First-principles data

a learned potential, Reuss's bound at 300 K, on a structure that the potential relaxed and DFT didn't predicts that Hf4CN3 (space group R-3m) has a bulk modulus in the Reuss approximation at 300 K computed with a machine-learned force field of 267.1 GPa.

the RPA on a reaction (on r2SCAN's orbitals) predicts that GaHg2CuS4 (space group I-42m) has a RPA reaction energy for release of solid S of 0.31 eV per S atom.

r2SCAN gives Ca2O2Cl2 (space group C2/m) a D_calc of 2.53 g/cc, an energy above the lowest-energy combination of other phases of 33 meV/atom and an E_coh per atom of 4.50 eV/atom.

HSE06 gives SnSr2S4 (space group Ama2) a theoretical bandgap energy of 3.6 eV.

G0W0 with spin-orbit coupling predicts that LiNbO2 (space group P63/mmc) has a theoretical bandgap energy of 2.4 eV.

r2SCAN+U gives V4O9 (space group Pnma) a shear modulus μ of 46.5 GPa and an E of 123 GPa.

r2SCAN predicts that Rh3Mn3ScP4 (space group P-6m2) has a net spin moment of 0.0 μB per atom.

r2SCAN gives Pb3Sr2O8 (space group C2/m) a K0 of 94 GPa.

r2SCAN gives beta-MnS a volume of 21 Å³ per atom. Experimentally, it has a volume of 21.95 Å³/atom (diffraction).

AFQMC on cohesion (with the RPA's size correction) predicts that dolomite-type BaTiB2O6 has an AFQMC cohesive energy of 6.54 eV/atom and a relative correlation contribution to the cohesive energy of 31 %.

G₀W₀@r2SCAN (with r2SCAN's spin-orbit coupling added) gives CsC2NS2O4F6 (space group C2/c) a theoretical lowest direct energy gap at the G0W0 level including spin–orbit interaction of 10.09 eV and a theoretical difference between the direct and fundamental band gaps (G0W0+SOC) of 0.00 eV.

r2SCAN gives the (13-3) face of Cu2SiSe3 (space group Cc) (remark: may be polar) a surface energy γ of 0.4 J m⁻².

HSE06 gives cubic perovskite ZrPbO3 a theoretical minimum direct band gap of 3.48 eV, a D_calc of 8.06 g/cc and an energy above the lowest-energy combination of other phases of 100 meV/atom. Measurements on it find a density of 7.9826 g/cm³ (cubic perovskite, 520 K, X-ray density from lattice constant).

AFQMC on cohesion (with the RPA's size correction) gives rock-salt ZnO (space group Fm-3m) an AFQMC cohesive energy of 3.74 eV/atom and a relative correlation contribution to the cohesive energy of 44 %. Measurements on ZnO (P63mc) find a cohesive energy of 3.8 eV per atom (heat of atomization, solid oxide).

r2SCAN predicts that ScBC (space group Cmcm) has a K0 of 155 GPa.

the Bethe-Salpeter equation (on r2SCAN's bands) predicts that ScBi3O6 (space group R-3) (gap: G0W0) has a BSE-calculated electron–hole binding energy of the lowest-lying spin-singlet exciton of 0.368 eV, a splitting between the lowest singlet and the lowest bright exciton of 0.000 meV, a splitting between the lowest singlet and the first non-dark singlet of 0.000 meV, a total oscillator strength per unit volume of the lowest-energy bright exciton of 1.24 per nm³, a first bright exciton's oscillator strength in its most strongly absorbed polarisation of 1.9 per nm³ and an E(S1) − E(T1) of 106.4 meV.

r2SCAN+U gives Al2Ga2Fe2Ba3O12 (space group P2_1) an E_form of -2.7 eV/atom.

G0W0 with the Wannier-Mott model (from r2SCAN) predicts that Li2KAs (space group Pmmn) (remark: with the binding by the Wannier-Mott model) has a theoretical optical band gap (G0W0-BSE) of 1.83 eV and a lowest direct exciton energy (G0W0+BSE) of 1.83 eV.

r2SCAN predicts that Pt4Hf3Sb4 (space group I-42m) has a K0 of 128 GPa.

r2SCAN gives the (10-11) face of Ni7Ca3B2 (space group R-3m) (non-spin-polarized) a work function φ of 2.9 eV.

LDA predicts that Al3Ag2Ba (space group P6/mmm) (compare: elements) has a LDA equilibrium volume of 20.25 Å³ per atom and a formation energy in the local density approximation of -0.301 eV/atom.

r2SCAN+rVV10 gives the (111) face of AsCl3 (space group P2_12_12_1) a surface energy γ of 0.1 J m⁻².

r2SCAN, Reuss's bound at 300 K predicts that L12 Ni3Ge has a r2SCAN Reuss-averaged bulk modulus at 300 K of 203.2 GPa.

r2SCAN gives the (211) face of FeMo2B2 (space group P4/mbm) a work function φ of 4.5 eV.

r2SCAN gives WCs2Br6 (space group I4/mmm) an E_form of -1.3 eV/atom. As measured, WCs2Br6 (Fm-3m) has a formation enthalpy of -1132 kJ/mol, or -1.304 eV/atom (single crystal, 298 K).

r2SCAN gives V4SrO9 (space group P4/n) a K0 of 55 GPa.

r2SCAN predicts that Ti2Sc2O7 (space group Fd-3m) has a shear modulus μ of 107 GPa and an E of 275 GPa.

r2SCAN predicts that KBa2Ga2F11 (space group I4/mmm) has a net spin moment of 0.0 μB per atom.

r2SCAN gives pyrochlore Hf2La2O7 (space group Fd-3m) a shear modulus μ of 94.7 GPa and an E of 241 GPa.

HSE06 predicts that α-As4S4 has a theoretical bandgap energy of 2.2 eV. In experiments on it, the optical gap is 2.4 eV (realgar, photoconductivity).

r2SCAN predicts that GaCo14Fe (space group Cmmm) has a K0 of 199 GPa.

r2SCAN gives CoMgGe (space group P4/nmm) (remark: the magnetic order is undecided) a net spin moment of 0.0 μB per atom.